Simulation summary

N7 Na1 P4 (#15), at 300 K
functional: r²SCAN
lattice thermal conductivity: 20 W/(m K)
isotopically pure lattice thermal conductivity: 20 W/(m K)
lattice thermal conductivity in 100 nm grains: 10 W/(m K)
lattice thermal diffusivity: 9.2 mm²/s
isochoric heat capacity: 2.13 MJ/(m³ K)
heat capacity weighted anharmonic linewidth percent of frequency: 0.84

Ag1 Ga1 Mg1 Te3 (#8), at 300 K
functional: r²SCAN+rVV10
lattice thermal conductivity: 2.0 W/(m K)
isotopically pure lattice thermal conductivity: 2.0 W/(m K)
lattice thermal conductivity in 100 nm grains: 1.2 W/(m K)
lattice thermal diffusivity: 1.6 mm²/s
isochoric heat capacity: 1.27 MJ/(m³ K)
heat capacity weighted anharmonic linewidth percent of frequency: 2.6

Mn1 O3 S1 (#148), at 300 K
functional: r²SCAN+U
lattice thermal conductivity (a): 2.2 W/(m K)
lattice thermal conductivity (b): 2.2 W/(m K)
lattice thermal conductivity (c): 2.7 W/(m K)

Bi2 Br1 Er1 O4 (#123), at 600 K
functional: r²SCAN
lattice thermal conductivity: 3.1 W/(m K)
isotopically pure lattice thermal conductivity: 3.1 W/(m K)
lattice thermal conductivity in 100 nm grains: 2.6 W/(m K)
lattice thermal diffusivity: 1.4 mm²/s
isochoric heat capacity: 2.31 MJ/(m³ K)
heat capacity weighted anharmonic linewidth percent of frequency: 6.6

F12 Hf3 K2 O1 (#166), at 300 K
functional: r²SCAN
lattice thermal conductivity: 1.6 W/(m K)
isotopically pure lattice thermal conductivity: 1.6 W/(m K)
lattice thermal conductivity in 100 nm grains: 1.4 W/(m K)
lattice thermal diffusivity: 0.61 mm²/s
isochoric heat capacity: 2.58 MJ/(m³ K)
heat capacity weighted anharmonic linewidth percent of frequency: 3.4

Ga1 Mg1 Mn2 O6 (#1), at 600 K
functional: r²SCAN+U
lattice thermal conductivity: 5.1 W/(m K)
isotopically pure lattice thermal conductivity: 5.1 W/(m K)
lattice thermal conductivity in 100 nm grains: 4.0 W/(m K)
lattice thermal diffusivity: 1.3 mm²/s
isochoric heat capacity: 3.90 MJ/(m³ K)
heat capacity weighted anharmonic linewidth percent of frequency: 3.4

TlBiS2 (R-3m), at 300 K
functional: r²SCAN+rVV10
lattice thermal conductivity: 1.2 W/(m K)
isotopically pure lattice thermal conductivity: 1.2 W/(m K)
lattice thermal conductivity in 100 nm grains: 1.1 W/(m K)
lattice thermal diffusivity: 0.83 mm²/s
isochoric heat capacity: 1.49 MJ/(m³ K)
heat capacity weighted anharmonic linewidth percent of frequency: 7.3
expt.: thermal conductivity = 0.875 W/(m K) (300 K)

M-fergusonite TmNbO₄, at 300 K
functional: r²SCAN
lattice thermal conductivity (a): 5.7 W/(m K)
lattice thermal conductivity (b): 4.2 W/(m K)
lattice thermal conductivity (c): 5.5 W/(m K)

Mg6 Ni1 O8 (#225), at 300 K
functional: r²SCAN+U
lattice thermal conductivity: 20 W/(m K)
isotopically pure lattice thermal conductivity: 21 W/(m K)
lattice thermal conductivity in 100 nm grains: 12 W/(m K)
lattice thermal diffusivity: 6.6 mm²/s
isochoric heat capacity: 3.09 MJ/(m³ K)
heat capacity weighted anharmonic linewidth percent of frequency: 0.71

Ca3 Cu2 Mg2 Sb4 (#164), at 600 K
functional: r²SCAN+rVV10
lattice thermal conductivity (a): 1.8 W/(m K)
lattice thermal conductivity (b): 1.8 W/(m K)
lattice thermal conductivity (c): 0.86 W/(m K)

ordered ZnSe₀.₈S₀.₂ (#156), at 300 K
functional: r²SCAN
lattice thermal conductivity: 13 W/(m K)
isotopically pure lattice thermal conductivity: 14 W/(m K)
lattice thermal conductivity in 100 nm grains: 5.6 W/(m K)
lattice thermal diffusivity: 7.5 mm²/s
isochoric heat capacity: 1.76 MJ/(m³ K)
heat capacity weighted anharmonic linewidth percent of frequency: 1.3

GeAs2O7 (P-1), at 600 K
functional: r²SCAN
lattice thermal conductivity: 3.3 W/(m K)
isotopically pure lattice thermal conductivity: 3.3 W/(m K)
lattice thermal conductivity in 100 nm grains: 2.8 W/(m K)
lattice thermal diffusivity: 1.2 mm²/s
isochoric heat capacity: 2.83 MJ/(m³ K)
heat capacity weighted anharmonic linewidth percent of frequency: 3.5

O5 P1 Sb1 (#15), at 600 K
functional: r²SCAN
lattice thermal conductivity (a): 2.7 W/(m K)
lattice thermal conductivity (b): 2.4 W/(m K)
lattice thermal conductivity (c): 3.6 W/(m K)

stibiocolumbite (NbSbO₄), at 300 K
functional: r²SCAN
lattice thermal conductivity (a): 2.4 W/(m K)
lattice thermal conductivity (b): 1.5 W/(m K)
lattice thermal conductivity (c): 2.2 W/(m K)

Ni9 O10 (#2), at 600 K
functional: r²SCAN+U
lattice thermal conductivity (a): 6.1 W/(m K)
lattice thermal conductivity (b): 6.3 W/(m K)
lattice thermal conductivity (c): 5.0 W/(m K)

Ca2 La1 O6 Ru1 (#7), at 300 K
functional: r²SCAN
lattice thermal conductivity (a): 2.0 W/(m K)
lattice thermal conductivity (b): 2.2 W/(m K)
lattice thermal conductivity (c): 2.1 W/(m K)

orthorhombic LaScO₃ (#62), at 300 K
functional: r²SCAN
lattice thermal conductivity: 5.2 W/(m K)
isotopically pure lattice thermal conductivity: 5.2 W/(m K)
lattice thermal conductivity in 100 nm grains: 3.1 W/(m K)
lattice thermal diffusivity: 2.0 mm²/s
isochoric heat capacity: 2.53 MJ/(m³ K)
heat capacity weighted anharmonic linewidth percent of frequency: 2.6

rhombohedral BiI₃, at 300 K
functional: r²SCAN+rVV10
lattice thermal conductivity: 0.51 W/(m K)
isotopically pure lattice thermal conductivity: 0.51 W/(m K)
lattice thermal conductivity in 100 nm grains: 0.43 W/(m K)
lattice thermal diffusivity: 0.53 mm²/s
isochoric heat capacity: 0.95 MJ/(m³ K)
heat capacity weighted anharmonic linewidth percent of frequency: 3.8

weberite-type Gd₃NbO₇ (#20), at 300 K
functional: r²SCAN
lattice thermal conductivity: 2.2 W/(m K)
isotopically pure lattice thermal conductivity: 2.2 W/(m K)
lattice thermal conductivity in 100 nm grains: 1.8 W/(m K)
lattice thermal diffusivity: 0.90 mm²/s
isochoric heat capacity: 2.42 MJ/(m³ K)
heat capacity weighted anharmonic linewidth percent of frequency: 4.2

Mg2HgCdS4 (I-42m), at 300 K
functional: r²SCAN
lattice thermal conductivity (a): 4.8 W/(m K)
lattice thermal conductivity (b): 4.8 W/(m K)
lattice thermal conductivity (c): 2.1 W/(m K)

Cl6 Cs2 Li1 Ru1 (#164), at 300 K
functional: r²SCAN+rVV10
lattice thermal conductivity: 1.0 W/(m K)
isotopically pure lattice thermal conductivity: 1.0 W/(m K)
lattice thermal conductivity in 100 nm grains: 0.84 W/(m K)
lattice thermal diffusivity: 0.67 mm²/s
isochoric heat capacity: 1.49 MJ/(m³ K)
heat capacity weighted anharmonic linewidth percent of frequency: 7.5

Ga1 Mo1 O6 Zr1 (#102), at 300 K
functional: r²SCAN+U
lattice thermal conductivity: 4.9 W/(m K)
isotopically pure lattice thermal conductivity: 4.9 W/(m K)
lattice thermal conductivity in 100 nm grains: 4.0 W/(m K)
lattice thermal diffusivity: 1.8 mm²/s
isochoric heat capacity: 2.77 MJ/(m³ K)
heat capacity weighted anharmonic linewidth percent of frequency: 3.8

γ-FeO(OH) (Cmc21), at 300 K
functional: r²SCAN+U+rVV10
lattice thermal conductivity (a): 26 W/(m K)
lattice thermal conductivity (b): 6.7 W/(m K)
lattice thermal conductivity (c): 24 W/(m K)
expt.: FeO(OH) (goethite, Pnma): thermal conductivity = 2.91 W/(m K) (polycrystal, 298 K)

Gd2 O9 W2 (#14), at 600 K
functional: r²SCAN
lattice thermal conductivity (a): 2.2 W/(m K)
lattice thermal conductivity (b): 1.2 W/(m K)
lattice thermal conductivity (c): 1.9 W/(m K)

Ho1 O6 Rh1 Sr3 (#167), at 600 K
functional: r²SCAN
lattice thermal conductivity: 2.8 W/(m K)
isotopically pure lattice thermal conductivity: 2.8 W/(m K)
lattice thermal conductivity in 100 nm grains: 2.3 W/(m K)
lattice thermal diffusivity: 1.0 mm²/s
isochoric heat capacity: 2.79 MJ/(m³ K)
heat capacity weighted anharmonic linewidth percent of frequency: 3.9

C2 Ni1 Sr1 (#38), at 300 K
functional: r²SCAN
lattice thermal conductivity (a): 12 W/(m K)
lattice thermal conductivity (b): 17 W/(m K)
lattice thermal conductivity (c): 18 W/(m K)

Ga1 In1 O6 Te1 (#163), at 600 K
functional: r²SCAN
lattice thermal conductivity: 6.4 W/(m K)
isotopically pure lattice thermal conductivity: 6.5 W/(m K)
lattice thermal conductivity in 100 nm grains: 4.7 W/(m K)
lattice thermal diffusivity: 1.9 mm²/s
isochoric heat capacity: 3.31 MJ/(m³ K)
heat capacity weighted anharmonic linewidth percent of frequency: 2.6

Fe4 Si3 Ti1 (#123), at 600 K
functional: r²SCAN
lattice thermal conductivity (a): 21 W/(m K)
lattice thermal conductivity (b): 21 W/(m K)
lattice thermal conductivity (c): 19 W/(m K)

Y2OS2 (P21/c), at 300 K
functional: r²SCAN
lattice thermal conductivity: 3.9 W/(m K)
isotopically pure lattice thermal conductivity: 3.9 W/(m K)
lattice thermal conductivity in 100 nm grains: 2.8 W/(m K)
lattice thermal diffusivity: 2.1 mm²/s
isochoric heat capacity: 1.89 MJ/(m³ K)
heat capacity weighted anharmonic linewidth percent of frequency: 1.4

ordered Mg₀.₅Hg₀.₅Se (#8), at 300 K
functional: r²SCAN+rVV10
lattice thermal conductivity (a): 1.2 W/(m K)
lattice thermal conductivity (b): 1.0 W/(m K)
lattice thermal conductivity (c): 1.1 W/(m K)

Cr1 S6 V2 (#13), at 300 K
functional: r²SCAN+rVV10
lattice thermal conductivity: 5.5 W/(m K)
isotopically pure lattice thermal conductivity: 5.5 W/(m K)
lattice thermal conductivity in 100 nm grains: 3.4 W/(m K)
lattice thermal diffusivity: 2.8 mm²/s
isochoric heat capacity: 1.99 MJ/(m³ K)
heat capacity weighted anharmonic linewidth percent of frequency: 2.9

As1 Ga1 O1 Sr1 (#186), at 600 K
functional: r²SCAN
lattice thermal conductivity: 4.0 W/(m K)
isotopically pure lattice thermal conductivity: 4.1 W/(m K)
lattice thermal conductivity in 100 nm grains: 3.2 W/(m K)
lattice thermal diffusivity: 2.1 mm²/s
isochoric heat capacity: 1.94 MJ/(m³ K)
heat capacity weighted anharmonic linewidth percent of frequency: 2.3